Calculated properties

* Li2Si2O5·10H2O (space group Aea2): r2SCAN+rVV10 heat of formation -1.47 eV per atom
* BaCo4Pt2 (space group P-3): r2SCAN meta-GGA (remark: the magnetic order is undecided) total magnetic moment per atom 1.06 μB/atom
* CuIn2Ge2N5 (space group Cc): r2SCAN meta-GGA total magnetic moment per atom 0.00 μB/atom
* ScF3 (space group Pm-3m): r2SCAN meta-GGA compression modulus 99 GPa; vs experiment: bulk modulus = 60 GPa (powder, high-pressure diffraction in silicone oil)
* Ti3CrAl2N2 (space group P6_3/mmc): r2SCAN meta-GGA total magnetic moment per atom 0.00 μB/atom
* Nb2InSn (space group Pm): r2SCAN meta-GGA heat of formation -0.11 eV per atom
* LiMgZnCoMn2O8 (space group P212121): r2SCAN+U crystal density 4.78 g cm⁻³, energy above the lowest-energy combination of other phases 2 meV atom⁻¹
* Ba2Zn4Mn2As2Te5 (space group I-4m2): r2SCAN+rVV10 calculated E_gap 0.39 eV
* Sc3WN5 (space group P1): r2SCAN meta-GGA heat of formation -1.52 eV per atom
* Ba2MnAlN3 (space group P-1): r2SCAN meta-GGA volume per atom 18.2 Å^3/atom
* MgIr2Si4O12 (space group P-1): r2SCAN+rVV10 compression modulus 79 GPa
* NaRuO2F2 (space group P-42_1m): r2SCAN meta-GGA heat of formation -1.90 eV per atom
* Li2CuVO4 (space group Pmn2_1): r2SCAN+U crystal density 3.70 g cm⁻³, energy above the lowest-energy combination of other phases 21 meV atom⁻¹
* SnS (space group P2_13): HSE06 hybrid DFT calculated E_gap 2.11 eV; vs experiment: SnS (Pnma): band gap = 1.08 eV (300 K, optical absorption)
* Hf2ON2 (space group R-3m): evGW0 from r2SCAN minimum vertical QP gap in eigenvalue-only self-consistent GW with fixed W (evGW0) 3.85 eV
* MgNi3Fe5Cr3O16 (space group Cm): r2SCAN meta-GGA crystal density 5.20 g cm⁻³, energy above the lowest-energy combination of other phases 3 meV atom⁻¹, cohesive energy of the solid 5.29 eV per atom